Computed values

* α-tungstic oxide (space group P4/nmm): DFT-PBE E_form -2.16 eV per atom [experiment: WO3 (P21/c): formation enthalpy = -201.45 kcal/mol (298 K, yellow form)]
* SbTaCl8 (space group P2): PET-OMAD-S+D3(BJ) (machine-learned potential) (remark: without LO-TO splitting) ω_max(Γ) 395 cm⁻¹
* MnCo3O6 (space group Cmmm): DFT-r2SCAN magnetic moment 0.00 Bohr magnetons per atom
* Sn2CdPb3S6 (space group Cmmm), biaxially strained by -1.5% in the (100) plane: DFT-PBEsol (remark: doubtful: the average over energy may be far from the value at the Fermi level itself, and can even change the other way) electronic density of states near the Fermi level (within about 0.4 eV) 0.062 states/eV per atom
* Rb2LiNiF6 (space group Fm-3m): PBE+U mean atomic volume 14.2 Å3/atom
* Zn3HgS4 (space group P3m1): Stillinger-Weber (force field) softest optical mode frequency at q = 0 (negative if unstable) 45.34 cm⁻¹
* Pd6LiNa (space group C2/m), biaxially strained by -1% in the (001) plane: DFT-r2SCAN theoretical band gap 0.00 eV
* trigonal tellurium (space group P3121), +2.4% biaxial (0001) strain at constant perpendicular cell length: HSE06+SOC (remark: doubtful: the step to a band edge, which was taken from another method's bands, may not hold here) theoretical lowest direct band-gap energy E_dir 0.282 eV [experiment: unstrained Te (P3121): band gap = 0.33 eV]